DFT (r2SCAN) gives Zr<sub>4</sub>IrGa (#124) a heat of formation of -0.6 eV atom⁻¹.
hybrid DFT (HSE06) gives NaZnAlF<sub>6</sub> (#163) a computed smallest direct band-gap energy E<sub>g</sub>,dir of 8.22 eV and a computed SOC-corrected band gap of 8.21 eV.
r2SCAN+U gives Fe<sub>2</sub>ZrO<sub>5</sub> (#63) a B/G ratio of 2.60, a v<sub>l</sub> of 7.35 km s⁻¹, a transverse speed of sound of 3.70 km s⁻¹, an average elastic wave velocity v<sub>m</sub> of 4.15 km s⁻¹, a T<sub>D</sub> of 534 K and a minimum lattice thermal conductivity of 1.5 W/(m·K).
DFT (r2SCAN) predicts that Ir2VIn (P4/mmm) has a magnitude of m<sub>s</sub>(V) with SOC of 0.73 μB.
DFT (r2SCAN) gives Y<sub>2</sub>InSn (#123) a ħω_p of 3.91 eV, an rms Fermi velocity ⟨v_F²⟩^(1/2) of 4.96 ×10⁵ m/s, a product of resistivity and mean free path of 17.6 ×10⁻¹⁶ Ω m², a plasma frequency along the direction where it is lowest of 3.91 eV, a maximum plasma frequency of 3.92 eV and a resistivity × MFP along the best axis of 17.5 ×10⁻¹⁶ Ω m².
DFT (r2SCAN) predicts that La3BC2Br2 (Pnma) has a real part of the dielectric function at 633 nm of 3.8 and an imaginary part of the relative permittivity at 633 nm of 3.1.
r2SCAN+rVV10 gives Y<sub>2</sub>SnTe<sub>4</sub> (#12) a heat of formation of -1.2 eV atom⁻¹.
DFT (r2SCAN) predicts that Ba<sub>2</sub>AuGa<sub>7</sub> (#115) has an avg. Bader vol. (Ba) of 25.9 Å3, an avg. Bader vol. (Au) of 26.4 Å3 and an avg. Bader vol. (Ga) of 20.9 Å3.
r2SCAN+rVV10 predicts that CdPoI (#12) has an effective hole mass parallel to b of 0.17 m0, a valence-band hole effective mass at an angle of 19° to the reciprocal axis a* of 1.1 m0 and a m<sub>h</sub>* (19° from c) of 3.6 m0.
DFT (r2SCAN) gives Na<sub>2</sub>ZnPd<sub>2</sub>O<sub>6</sub> (#12) an energy above hull (E<sub>hull</sub>) of 0.0 meV/atom, an energy of cohesion of 3.78 eV atom⁻¹ and a density ρ of 5.40 g/cm³.
DFT (r2SCAN) predicts that Ca2AgAu2Zn (Ibam) has an ε″ (interband, 3 eV) of 5.0 and an ε″ (interband, 5 eV) of 4.8.
DFT (r2SCAN) predicts that K<sub>2</sub>NaBrF<sub>2</sub> (#123) has a number of electrons in occupied 3p states per K atom of 6.0, a DOS-weighted average of E − E<sub>VBM</sub> over occupied K 3p states of -11.31 eV, a number of electrons in occupied 4p states per Br atom of 5.8, a DOS-weighted average of E − E<sub>VBM</sub> over occupied Br 4p states of -0.48 eV, a number of electrons in occupied 2p states per F atom of 5.8 and a DOS-weighted average of E − E<sub>VBM</sub> over occupied F 2p states of -1.60 eV.
DFT (r2SCAN) predicts that Rb<sub>2</sub>BaPuO<sub>5</sub> (#71) has an electron effective mass along [100] of 2.9 m0 and an electron effective mass along the b axis of 13 m0.
DFT (r2SCAN) gives Ti4MoPd3 (P4/mmm) a heat of formation of -0.4 eV atom⁻¹.
DFT (r2SCAN) gives YAgSn2S4 (P2/m) a nearest-neighbour bond length d(Y–S) of 2.76 Å, a nearest-neighbour bond length d(Ag–S) of 2.82 Å and a nearest-neighbour bond length d(Sn–S) of 2.86 Å.
r2SCAN+rVV10 predicts that Fr<sub>2</sub>Pt<sub>3</sub>Te<sub>4</sub> (#69) has an energy above hull (E<sub>hull</sub>) of 3 meV/atom, a density ρ of 8.40 g/cm³ and an E<sub>form</sub> (SOC) of -0.661 eV atom⁻¹.
r2SCAN+rVV10 gives Zr2TiS6 (C2/m) a number of electrons in occupied 4d states per Zr atom of 2.6, a number of electrons in occupied 3d states per Ti atom of 2.6, a number of electrons in occupied 3p states per S atom of 4.6 and a DOS-weighted average of E − E<sub>VBM</sub> over occupied S 3p states of -2.55 eV.
r2SCAN+rVV10 shifted to the HSE06 gap gives Ba<sub>2</sub>HfS<sub>4</sub> (#62) a n(0) of 2.24, an electronic contribution to the dielectric constant of 5.00, a n at 589 nm of 2.34, a birefringence in the long-wavelength limit of 0.077, a birefringence at 589 nm of 0.089 and an Abbe no. of 15.
r2SCAN+U gives Hg3Ni3PdO8 (C2/m) a magnetic moment per atom of 0.0 μB per atom.
DFT (r2SCAN) predicts that Ba3Sr4Sn4 (Immm) has an electron DOS effective mass of 1.1 m0, an electron effective density of states (Nc) at 300 K of 2.7e+19 cm⁻³, a gap to the next-higher conduction band of 0.59 eV, a hole effective mass m<sub>h</sub>* of 1.3 m0, a m<sub>dh</sub>* of 1.4 m0 and an effective density of states for holes at T = 300 K of 4.3e+19 cm⁻³.
DFT (r2SCAN) predicts that Co<sub>2</sub>RhSi<sub>2</sub> (#127) has a density of states at the Fermi energy of 0.64 per eV per atom.
DFT (r2SCAN) predicts that Zr2CuSb3 (P-4m2) has a cell volume per atom of 22 Å³ per atom. Experiment gives it a volume of 22.51 Å³/atom (diffraction).
DFT (r2SCAN) gives Zr<sub>2</sub>Pd<sub>2</sub>Zn (#127) a worst-axis resistivity scaling figure of merit ρ<sub>0</sub> × λ of 17.3 ×10⁻¹⁶ Ω m².
r2SCAN+rVV10 predicts that YRhBi<sub>2</sub> (#129) has a reflectivity (450 nm) of 49 %, a reflectivity (550 nm) of 52 %, a reflectivity (633 nm) of 58 % and a reflectivity (650 nm) of 59 %.